First-principles data

Q: What does DFT (PBE) give for Pb2NbZrO6 in Fm-3m (+0.5% uniaxial strain along [110])?
A: The density is 8.141 g/cm³, the mean distance to the nearest neighbour is 2.211 Å, the shortest distance from Nb to its first shell of neighbours is 2.023 Å, the longest distance from Nb to its first shell of neighbours is 2.026 Å and the mean transverse strain is -0.205 %.

Q: What does HSE06@PBE give for ordered Mg0.25Zn0.75O in Amm2 (uniaxial strain ε = -1% along [010])?
A: The computed smallest direct gap is 2.981 eV.
Measurements on Mg0.25Zn0.75O (alloy, wurtzite, P63mc) find a band gap of 3.8 eV (film, 300 K, optical absorption).

Q: What does DFT (LDA) give for In3Al3PAs5 in P3m1 (+3% biaxial strain in (0001), no Poisson relaxation)?
A: The mean distance to the nearest neighbour is 2.511 Å, the shortest distance from In to its first shell of neighbours is 2.611 Å and the longest distance from In to its first shell of neighbours is 2.647 Å.

Task: estimate the DFT (PBEsol) result for Be3MnAu3Hg in R3.
Answer: volume 14.0 Å³/atom

Task: estimate the rev-vdW-DF2 result for L12 Ni3Fe in Pm-3m (+1% biaxial strain in the (001) plane).
Answer: density of states within about 0.2 eV of the Fermi level 0.800 states/eV per atom, spin polarisation near the Fermi level -61.43 %, largest spin moment on one atom 2.839 μB, energy relative to the unstrained cell 1.827 meV/atom and mean in-plane stress, positive in tension 2.551 GPa
Measurements on unstrained Ni3Fe (Pm-3m) find an ordered moment of 2.97 μB (for Fe, neutron diffraction).

Task: estimate the DFT (PBEsol) result for Hf3S2Se2Te2 in C2/m.
Answer: computed band gap 0.00 eV

Q: What does DFT (PBE) give for GeZr2O6 in C2?
A: The static dielectric constant is 5.6.

Task: estimate the DFT (LDA) result for ScBiFe2O6 in R3 (↑↓↑↓ spin stacking of (0001) planes).
Answer: lattice constant a 5.295 Å, lattice constant c 13.48 Å, density 7.028 g/cm³ and mean distance to the nearest neighbour 1.974 Å

Q: What does DFT (PBEsol) give for rock salt rubidium iodide?
A: The computed smallest direct gap is 3.646 eV.
As measured, it has a band gap of 6.1 eV (rocksalt).

Q: What does DFT (PBE) give for Ti4NiCu3Al4 in Pm (+0.75% isotropic strain within the (001) plane)?
A: The volume is 14.8 Å³/atom.

Task: estimate the DFT (r2SCAN) result for AgInCuSn in Pm (at p = 6 GPa).
Answer: density of states within about 0.2 eV of the Fermi level 0.307 states/eV per atom

Q: What does DFT (LDA) give for ordered HgS0.375Se0.375Te0.25 in P3m1?
A: The volume is 27.9 Å³/atom.

Task: estimate the MACE-MPA-0 (machine-learned potential) result for Ag5CuBi2 in Pmm2 (remark: without LO-TO splitting).
Answer: highest zone-center phonon 133 cm-1

Q: What does hybrid DFT (HSE06) give for Hg2BeSeTe2 in I-4m2?
A: The computed band gap is 0.62 eV.

Task: estimate the DFT (PBE) result for ordered HgSe0.5Te0.5 in R3m (remark: without LO-TO splitting).
Answer: highest zone-center phonon 149 cm-1

Q: What does DFT (PBEsol) give for 2H-copper aluminum dioxide (+1.2% isotropic strain within the (0001) plane)?
A: The strain normal to the (0001) plane is -0.390 %.